DFT results

Task: estimate the r²SCAN+D3(BJ)-ATM+SOC result for orthorhombic InAgAu2Y3Mg2 (Amm2).
Answer: calculated band gap Eg 0.00 eV

Task: estimate the PBEsol result for a neutral Fe vacancy in Yb2FeS4 (Fd-3m) (28-atom cell) (remark: doubtful).
Answer: density of states within about 0.4 eV of the Fermi energy 2.445 states/eV per atom, spin polarization near the Fermi level 56.51 %, M_tot per cell 8.034 μ_B and largest single-site spin moment (m_max) 3.229 μ_B

Q: What does HSE06+D3(BJ) give for a sheet of Ti3Se2 (I4/mmm) (1 layer)?
A: The calculated band gap Eg is 0.00 eV.

Q: What does optB88-vdW give for selenium-site bismuth (BiSe) (next to 3 Cu and 1 Ge) in orthorhombic Cu2GeSe3 (substituted fraction x = 1/15) (remark: doubtful: it includes the strain energy of another functional's geometry)?
A: The substitutional energy is 1.44 eV.

Q: What does MACE-MPA-0 (machine-learned potential) give for tetragonal Pd6ScY3Mg2 (I4mm)?
A: The G_VRH is 32.04 GPa, the E_VRH is 85.67 GPa, the highest Γ-point phonon frequency of the simulation cell is 259.9 cm⁻¹, the energy of mixing ΔE_mix (reference states: MgSc2Pd3 and MgY2Pd3, both in space group P4/mmm) is 9.038 meV atom⁻¹, the Poisson's ratio (Voigt–Reuss–Hill average) is 0.337 and the longitudinal acoustic velocity (polycrystalline average) is 4.278 km/s.

Q: What does N12-SX give for a neutral O vacancy in Mg2HfO4 (I41/amd) (28-atom cell)?
A: The calculated largest energy gap near the Fermi level is 3.111 eV and the calculated gap between the highest occupied and lowest unoccupied levels is 2.795 eV.

Q: What does DD-r²SCANH give for vanadium-site aluminum (Al_V) in palmierite-type V2Sr3O8 (12.5% Al doping) (remark: doubtful: the cell's symmetry or starting geometry may have kept it from a lower structure)?
A: The calculated largest energy gap near the Fermi level is 3.584 eV, the calculated gap between the highest occupied and lowest unoccupied levels is 2.242 eV and the largest single-site spin moment (m_max) is 0.499 μ_B.
Measurements on undoped V2Sr3O8 (R-3m) find a band gap of 3.75 eV (powder, UV-vis diffuse reflectance).

Q: What does PBEsol give for the (001) surface plane of monoclinic Ga2IrSc (P21/m) (film 4.8 angstroms in thickness)?
A: The surface energy γ is 1.41 J/m^2.

Q: What does LDA give for a neutral H interstitial in tetragonal Na3SbS4 (P-421c) (32-atom cell, from the pure elements) (remark: doubtful: it includes the strain energy of another functional's geometry)?
A: The E_form is 0.45 eV.

Task: estimate the r²SCAN result for a neutral barium-site vacancy (VBa) (site 4 of 4) in monoclinic Ba7Sb4O (C2/m) (relative to the pure elements, supercell of 36 atoms).
Answer: E_form 3.33 eV

Q: What does PBEsol give for the (10-10) surface plane of hexagonal Sn5NiY3 (P-62m) (film 19.9 angstroms in thickness)?
A: The surface energy γ is 0.64 J/m^2.

Task: estimate the r²SCAN result for Re substituting for Zn (site 2 of 2) in Zn3V2O8 (Cmce) (1 in 6).
Answer: calculated largest energy gap near the Fermi level 2.166 eV and calculated gap between the highest occupied and lowest unoccupied levels 0.032 eV
In the lab, undoped Zn3V2O8 (Cmce) shows a band gap of 2.96 eV (powder, UV-vis absorption edge with integrating sphere).

Q: What does r²SCAN give for the (100) surface plane of orthorhombic Ga2In3AsSb4 (Imm2) (film 4.4 angstroms in thickness)?
A: The mean nearest-neighbour distance is 2.650 Å, the separation of the film's two opposite outermost atomic planes is 3.351 Å and the shortest interatomic distance is 2.585 Å.

Q: What does PBEsol give for a neutral nitrogen-site vacancy (VN) (next to 3 Ge) in tetragonal ZrGe5N8 (I-4) (relative to the pure elements, supercell of 28 atoms)?
A: The E_form is 2.34 eV.

Q: What does MACE-MPA-0 (machine-learned potential) give for Ni substituting for Co (site 2 of 2) in Hf3Zr3Co4Si6 (Amm2) (1 in 12)?
A: The substitutional energy is -0.16 eV.

Task: estimate the optB88-vdW result for tetragonal ordered ScP0.5As0.5 (P4/mmm).
Answer: density of states within about 0.4 eV of the Fermi energy 0.132 states/eV per atom

Task: estimate the LDA result for bromine-site sulfur (SBr) (site 3 of 6) in triclinic GaRbBr6 (P1) (substituted fraction x = 1/18).
Answer: M_tot per cell 1 μ_B and largest single-site spin moment (m_max) 0.367 μ_B

Task: estimate the HSE06 result for the (11-20) surface plane of trigonal Ni2PtCo3 (P3m1) (film 6.4 angstroms in thickness).
Answer: net magnetic moment μ 1.41 μB per atom

Q: What does r²SCAN give for a neutral oxygen-site vacancy (VO) (3-fold site) in monoclinic CuNiLi2O4 (P2/m) (simulation box of 32 atoms)?
A: The avg. 1NN radial relaxation around the defect (+ outward, − inward) is -0.043 Å and the largest displacement magnitude among host-lattice atoms is 0.231 Å.

Q: What does PBEsol give for the (11-20) surface plane of trigonal Ga3PSb2 (P3m1) (film 4.2 angstroms in thickness)?
A: The surface energy γ is 0.45 J/m^2.

Q: What does r²SCAN give for a neutral Al interstitial in Ba2ZnAl7 (P-4m2) (40-atom cell)?
A: The density of states within about 0.4 eV of the Fermi energy is 0.272 states/eV per atom.

Task: estimate the PBEsol result for selenium-site phosphorus (PSe) (4-fold site) in orthorhombic SnSr2Se4 (Ama2) (substituted fraction x = 1/16).
Answer: substitutional energy 2.32 eV

Task: estimate the N12 result for titanium-site manganese (MnTi) (14-fold site) in orthorhombic Ti3SiC (Cmcm) (substituted fraction x = 1/18).
Answer: density of states within about 0.4 eV of the Fermi energy 0.668 states/eV per atom, spin polarization near the Fermi level 2.80 %, M_tot per cell 1.184 μ_B and largest single-site spin moment (m_max) 1.475 μ_B

Q: What does HSE06 give for majindeite (Mo3Mg2O8) (remark: doubtful: this method may have relaxed the cell to another structure than the given one)?
A: The E_form is -2.20 eV per atom.

Task: estimate the r²SCAN+SOC result for orthorhombic Rh3Ta2 (Fdd2) (remark: doubtful: it includes the strain energy of another functional's geometry).
Answer: E_form -0.52 eV per atom

Task: estimate the PBEsol result for cobalt-site iron (FeCo) (site 1 of 2) in tetragonal NiCo3Si8 (P4/mmm) (substituted fraction x = 1/12).
Answer: substitutional energy 0.51 eV

Task: estimate the HSE03 result for the (11-20) surface plane of rhombohedral Ni2Ru5 (R-3m) (film 5.3 angstroms in thickness).
Answer: electron work function 4.58 eV

Q: What does PET-MAD-S 1.6+D3(BJ) (machine-learned potential) give for monoclinic Zn2Cd2Te3S (Cm)?
A: The G_VRH is 17.74 GPa, the E_VRH is 47.36 GPa, the highest Γ-point phonon frequency of the simulation cell is 288.9 cm⁻¹, the energy of mixing ΔE_mix (reference states: CdZnTe2 and CdZnS2, both in space group P3m1) is 38.02 meV atom⁻¹, the Poisson's ratio (Voigt–Reuss–Hill average) is 0.335 and the longitudinal acoustic velocity (polycrystalline average) is 3.580 km/s.

Q: What does r²SCAN give for a neutral Ar interstitial in HgGa2Se2Te2 (C2) (35-atom cell, from the pure elements)?
A: The E_form is 2.09 eV.

Q: What does HSE06 give for a neutral oxygen-site vacancy (VO) (site 2 of 2) in tetragonal W2SrBaO8 (I-4m2) (relative to the pure elements, supercell of 36 atoms)?
A: The E_form is 5.00 eV.

Task: estimate the HSE06 result for a neutral oxygen interstitial (O_i) in orthorhombic CdMgSTe (I212121) (simulation box of 32 atoms).
Answer: calculated largest energy gap near the Fermi level 2.180 eV and calculated gap between the highest occupied and lowest unoccupied levels 2.180 eV

Q: What does r²SCAN give for the (100) surface plane of orthorhombic Ni2CaO5 (Pmmn) (film 5.4 angstroms in thickness)?
A: The largest single-site spin moment (m_max) is 0.734 μ_B.